At the PET-OMat-S (machine-learned potential) level, V2Pd (space group P4/nmm) shows a frequency of the lowest Γ-point optical mode (negative values denote imaginary frequencies) of 82.53 cm⁻¹. According to evGW0@PBEsol, rhombohedral KYSSe (space group R3m) has a calculated band gap of 3.60 eV. At the HSE06 level, Cd2SeTe (space group P3m1) (remark: without LO-TO splitting) shows a maximum zone-center phonon frequency (no LO-TO splitting) of 172 cm⁻¹. At the PBEsol level, rhombohedral MgPbSSe (space group R3m) shows an E_form of -0.91 eV per atom. At the HSE06 level, tetragonal KIn4 (space group I4/mmm) shows a frequency of the lowest Γ-point optical mode (negative values denote imaginary frequencies) of 39.20 cm⁻¹. According to PBEsol, cubic calcium fluorotitanate (CaTiF6) (space group Fm-3m) has a static relative permittivity of 6.5. At the PBEsol level, ZrPtIn (space group P63/mmc) shows a K0 of 149 GPa. According to LDA, rhombohedral BaPbTe2 (space group R3m) has a cell volume per atom of 36.4 A^3/atom. According to PBEsol, orthorhombic ZrV2Nb3 (space group Imm2) has an E_form of 0.11 eV per atom. According to PBEsol, rhombohedral Li2MgZnN2 (space group R3m) ([11-20]–[1-100] shear strain: +3%) (remark: without LO-TO splitting) has a maximum zone-center phonon frequency (no LO-TO splitting) of 552 cm⁻¹. At the HSE03 level, orthorhombic ordered Hf0.5Ti0.5Nb4 (space group Cmmm) ((010) biaxial strain, ε∥ = +4.5%, ε⊥ = 0) shows a DOS within ~0.2 eV of EF of 1.308 states/eV per atom, a strain energy Es of 68.13 meV/atom and an average in-plane stress (tensile positive) of 12.22 GPa. According to AM05, cubic Mg3GaN (space group Pm-3m) has a DOS within ~0.2 eV of EF of 0.310 states/eV per atom. At the HSE06 level, cubic SrLaAuGa (space group F-43m) (at the lattice parameters of CaLaAuGa) shows a calculated band gap of 0.00 eV. According to RPA@r²SCAN, hexagonal RbLiS (space group P-6m2) has an E_form of -1.41 eV per atom. At the PBEsol level, orthorhombic PtMn3B2 (space group Fmm2) shows an E_form of -0.27 eV per atom. According to r²SCAN+rVV10, Pd2Ag3 (space group R-3m) has a DOS within ~0.2 eV of EF of 0.405 states/eV per atom. According to SG4, SnGe4SSe4 (space group R3m) (-1% uniaxial strain along [0001]) (remark: doubtful: it relaxed to a cell whose proportions differ from the given one's by over 8%) has a strain energy Es of 0.325 meV/atom and a longitudinal stress in uniaxial tension (+) or compression (−) of -0.485 GPa. According to PBEsol, γ-titanium monoaluminide (space group P4/mmm) ([001]–[110] shear strain: +2.4%) (remark: without LO-TO splitting) has a maximum zone-center phonon frequency (no LO-TO splitting) of 316 cm⁻¹. In experiments on La (Fm-3m), the volume is 37.30 Å³/atom (diffraction). According to PBEsol, fcc La (space group Fm-3m) has a cell volume per atom of 34.2 A^3/atom. At the r2SCAN level, monoclinic RbNaZnS2 (space group C2/c) shows a shortest bond length from Na to its first coordination sphere of 2.717 Å and a longest Na bond length in the first coordination shell of 2.718 Å. According to r2SCAN, monoclinic ordered Sn0.25Ge0.375Si0.375 (space group Cm) has a calculated band gap of 0.38 eV. In experiments on Mg2GeO4 (spinel, Fd-3m), the optical gap is 5.1 eV (film, spectroscopic ellipsometry). At the LDA level, orthorhombic magnesium orthogermanate (Mg2GeO4) (space group Imma) shows a calculated band gap of 3.13 eV. At the GAM level, orthorhombic AlGa2NAs2 (space group Imm2) (+1.5% [100] uniaxial strain) shows a strain energy Es of 1.820 meV/atom and a longitudinal stress in uniaxial tension (+) or compression (−) of 2.060 GPa. At the PBEsol level, cubic Hf2MoPd (space group Fm-3m) shows a DOS within ~0.2 eV of EF of 0.401 states/eV per atom, an average electron speed at the Fermi level of 4.501 10⁵ m/s, a Hill shear modulus of 77.14 GPa, a VRH Young's modulus of 202.0 GPa, a stiffness matrix element C11 of 285.1 GPa and a stiffness matrix element C12 of 122.3 GPa. At the PBEsol level, Cr3N2 (space group R-3m) (remark: doubtful) shows a DOS within ~0.2 eV of EF of 0.846 states/eV per atom, a spin polarisation near the Fermi level of -9.43 %, a Hill shear modulus of 77.75 GPa, a VRH Young's modulus of 206.0 GPa, a stiffness matrix element C11 of 318.7 GPa and a stiffness matrix element C12 of 99.18 GPa. According to MACE-MPA-0 (machine-learned potential), tetragonal CaVNiAs2 (space group I-4m2) (at the lattice parameters of SrVNiAs2) (remark: without LO-TO splitting) has a maximum zone-center phonon frequency (no LO-TO splitting) of 222 cm⁻¹. At the r2SCAN level, rhombohedral Sn3Ge4 (space group R-3m) shows a DOS within ~0.4 eV of EF of 0.052 states/eV per atom. At the evGW@r²SCAN level, orthorhombic SnPtS2Se2 (space group Imm2) shows a calculated minimum direct energy gap of 1.498 eV. According to AM05, SrMgZn (space group P4/nmm) has an E_form of -0.13 eV per atom. At the r2SCAN level, triclinic Ga3Bi3Te4Se2 (space group P-1) shows a frequency of the lowest Γ-point optical mode (negative values denote imaginary frequencies) of -50.48 cm⁻¹. At the optB88-vdW level, tetragonal CaSc2Se4 (space group I422) shows a directional harmonic mean hole mass ⟨1/mh*⟩⁻¹ of 0.934 mₑ. At the LDA level, cubic LiLuNiSn (space group F-43m) ((001) biaxial strain, ε∥ = +2%, ε⊥ = 0) shows a calculated minimum direct energy gap of 0.939 eV.